First-principles data

1. KAgO2 in C2/m: r2SCAN+rVV10 volume 16 Å³/atom
2. BaBi2O6 in P-31m: DFT (PBE) volume 18 Å³/atom
3. MnPt3Sb8 in R-3: r2SCAN meta-GGA volume 23 Å³/atom
4. 6H-BaFeO3 in P63/mmc: r2SCAN+U volume 13 Å³/atom [measured: BaFeO3 (R3m): volume = 13.08 Å³/atom (293 K, diffraction)]
5. Pm4Bi2O9 in C2/m: r2SCAN meta-GGA volume 17 Å³/atom
6. Ra2GdBiO6 in P4/mmm: r2SCAN meta-GGA volume 17 Å³/atom
7. Li7NbO6 in R3: r2SCAN meta-GGA volume 9 Å³/atom
8. CeIr5 in P6/mmm: DFT (PBE) volume 18 Å³/atom [measured: volume = 17.43 Å³/atom (diffraction)]
9. YGeSi in Cmcm: r2SCAN meta-GGA volume 21 Å³/atom
10. RaFe2Se4 in I4/m: r2SCAN+rVV10 volume 26 Å³/atom
11. LiCaF3 in R3c: r2SCAN meta-GGA volume 11 Å³/atom
12. Nb2CoB2H in P4/mbm, no spin: r2SCAN meta-GGA volume 10 Å³/atom